Computed values

Task: estimate the HSE03+SOC result for AgSn [P4/nmm, #129] (remark: doubtful).
Answer: ⟨vF⟩ 9.521 10⁵ m/s

Q: What does HSE06 hybrid DFT give for La2Cu [P-3m1, #164] (remark: doubtful)?
A: The ⟨vF⟩ is 4.114 10⁵ m/s.

Task: estimate the HSE06 hybrid DFT result for MgPt [P4/mmm, #123] (remark: doubtful).
Answer: ⟨vF⟩ 12.56 10⁵ m/s

Task: estimate the LAK result for hafnium monosilicide [Cmcm, #63] (remark: doubtful).
Answer: ⟨vF⟩ 5.518 10⁵ m/s

Task: estimate the r2SCAN meta-GGA result for AlLa2Y [I-4m2, #119].
Answer: ⟨vF⟩ 2.766 10⁵ m/s, direction-averaged ωp 3.365 eV, intraband plasma energy for polarisation parallel to the basal plane 3.423 eV, c-axis Drude plasma frequency 3.247 eV, bulk resistivity × MFP, directional mean 14.05 10⁻¹⁶ Ω m² and (ρλ)_ab 13.90 10⁻¹⁶ Ω m²

Q: What does DFT (PBEsol) give for Cu2IrAg [P4/mmm, #123] (remark: doubtful)?
A: The ⟨vF⟩ is 4.658 10⁵ m/s.

Task: estimate the rSCAN result for Mo2RhIr [Pmmm].
Answer: ⟨vF⟩ 6.473 10⁵ m/s

Q: What does N12 give for FePdPt2 [P4/mmm] (-1.5% uniaxial strain along [110]) (remark: doubtful)?
A: The ⟨vF⟩ is 2.652 10⁵ m/s and the spin polarization around the Fermi energy is -53.97 %.

When unstrained TiAu (orthorhombic Pmma) is measured, the ordered moment is 0.15 μB (for Ti, neutron diffraction).
Q: What does r²SCAN+rVV10 give for B19 TiAu [Pmma] (+0.5% biaxial strain in the (001) plane)?
A: The ⟨vF⟩ is 3.636 10⁵ m/s, the spin polarization around the Fermi energy is 13.66 %, the maximum site-projected spin moment is 0.976 μ_B, the E(ε) − E(0) is 0.668 meV per atom and the average in-plane stress (σxx + σyy)/2 (tensile > 0) is 1.139 GPa.

Task: estimate the r2SCAN meta-GGA result for Zr3Cu [P4/mmm, #123] (remark: doubtful).
Answer: ⟨vF⟩ 2.745 10⁵ m/s

Q: What does WC give for Mg2PtCu [Cmmm, #65] (fixed Mg2PtPd cell) (remark: doubtful)?
A: The ⟨vF⟩ is 8.168 10⁵ m/s.

Q: What does HSE06 hybrid DFT give for ZrNb2Al [P4/mmm, #123] (remark: doubtful)?
A: The ⟨vF⟩ is 4.160 10⁵ m/s.